Within r²SCAN, Sr$_{12}$Ag$_2$TlIn (Cmmm, #65) is found to have a mean atomic volume of 43.6 Å³/atom.
Au$_4$Ag$_4$Si (I4/mmm, #139) was studied in r²SCAN, where its electronic DOS in a window of about ±0.2 eV centered on the Fermi energy equals 0.267 states/eV per atom.
Within PBEsol, CaCuFeP$_2$ (I$\bar{4}$m2, #119) (remark: not the ground state) is found to have a c$_{13}$ of 65.70 GPa, a c$_{33}$ of 168.4 GPa, a c$_{44}$ of 89.67 GPa, a largest local magnetic moment (spin contribution) of 1.466 μ_B, a Voigt-Reuss-Hill Poisson ratio ν$_{VRH}$ of 0.210 and a longitudinal wave velocity of the polycrystalline aggregate of 6.375 km s⁻¹.
Pt3Zn4 (R-3m) was studied in r²SCAN, where its bulk elastic modulus equals 156 GPa.
Within MACE-MPA-0 (machine-learned potential), ReO$_3$ (P6/mmm, #191) is found to have a mean atomic volume of 10.7 Å³/atom. Experimentally, ReO3 (Pm-3m) has a volume of 13.02 Å³/atom (diffraction).
MgZn2HgTe4 (I-4) was studied in TM (remark: doubtful: it includes the strain energy of another functional's geometry), where its enthalpy of formation equals -0.39 eV per atom.
KNa$_2$VSe$_4$ (I$\bar{4}$2m, #121) was studied in LDA, where its calculated E$_g$ equals 0.84 eV.
Within GW (G0W0 from HSE06), Ca$_3$HfTiO$_7$ (I4mm, #107) is found to have a calculated E$_g$ of 3.90 eV.
Within MACE-MPA-0 (machine-learned potential), Ag2ScAlSTe3 (P1) (remark: without LO-TO splitting) is found to have a top zone-centre optical mode of 357 cm⁻¹.
SiO$_2$ (P6$_3$22, #182) (-0.8% axial strain in the [0001] direction) was studied in PBEsol, where its E$_{strain}$ equals 0.708 meV/atom and its axial stress under uniaxial loading (tensile positive) equals -1.709 GPa.
GeSi$_5$ (C222, #21) ((001)-plane biaxial strain: +1.5%) was studied in MACE-MPA-0 (machine-learned potential), where its mean atomic volume equals 21.2 Å³/atom.
Within PBEsol, Fe2Hf3Si4 (C2/m) is found to have an electronic DOS in a window of about ±0.2 eV centered on the Fermi energy of 0.491 states/eV per atom.
Within HSE06, BaSi$_2$ (P4$_3$32, #212) (at p = 1.5 GPa) is found to have a lattice parameter a of 6.656 Å, a volumetric mass density of 4.358 g/cm^3, a mean nearest-neighbour distance of 2.732 Å, a min. Ba–1NN distance of 3.350 Å, a longest Ba bond length in the first coordination shell of 3.381 Å and a ΔV/V$_0$ of -2.417 %. Experimentally, BaSi2 (cubic SrSi2 type, P4332) at ambient pressure has a = 6.715 Å (metastable phase). Experimentally, BaSi2 (orthorhombic BaSi2 type, Pnma) at ambient pressure has a density of 3.54 g/cm³.
Within BLYP, MnAg$_2$ (C2/m, #12) is found to have a total magnetic moment per atom of 0.00 μB per atom.
In3Ga3Al4P6As4 (Cm) (on the lattice of In3Ga3Al4P6Sb4) was studied in PBEsol, where its harmonic mean of the directional hole effective masses equals 0.114 mₑ.
Co$_2$N (Pnnm, #58) was studied in SevenNet-l3i5 (machine-learned potential), where its mean atomic volume equals 9.2 Å³/atom. In experiments on Co2N (Pnnm), the volume is 9.52 Å³/atom (diffraction).
Within PBEsol, NiCo$_2$Ge$_2$ (P4/mbm, #127) is found to have an electronic DOS in a window of about ±0.2 eV centered on the Fermi energy of 0.707 states/eV per atom.
PdNi$_2$Sn (P4/mmm, #123) was studied in PBEsol, where its electronic DOS in a window of about ±0.2 eV centered on the Fermi energy equals 0.595 states/eV per atom and its mean carrier speed at the Fermi energy equals 1.691 10⁵ m/s.
Within r2SCAN+D4, Yb4P2O (I4/mmm) is found to have an absorption edge at α = 10 μm⁻¹ of 2.533 eV, a reflectance at 589 nm of 25.48 %, a refractive index at a wavelength of 589 nm of 3.013, an imaginary part of the refractive index at 589 nm of 0.265, a refractive index at a wavelength of 193 nm of 1.681 and an imaginary part of the refractive index at 193 nm of 1.671.
Within PET-MAD-S 1.6+D3(BJ) (machine-learned potential), ScAg$_2$AsS$_4$ (P2/m, #10) is found to have an enthalpy of formation of -0.82 eV per atom.
Hf$_5$Ni$_4$Ge (P4/mmm, #123) was studied in vdW-DF3-opt2, where its electronic DOS in a window of about ±0.2 eV centered on the Fermi energy equals 0.798 states/eV per atom.
MgCdRh$_8$Zn$_4$Si$_2$ (I4/mmm, #139) was studied in PET-OMAD-S (machine-learned potential), where its mean atomic volume equals 13.4 Å³/atom.
Within B1WC, Na$_2$CdGeS$_4$ (I$\bar{4}$2m, #121) is found to have a calculated E$_g$ of 2.66 eV.
Within r²SCAN, Hg7Se6Te (R3m) is found to have a lattice parameter a of 4.419 Å, a c of 75.77 Å, a volumetric mass density of 7.797 g/cm^3, a mean nearest-neighbour distance of 2.689 Å, a min. Se–1NN distance of 2.655 Å and a longest Se bond length in the first coordination shell of 2.698 Å.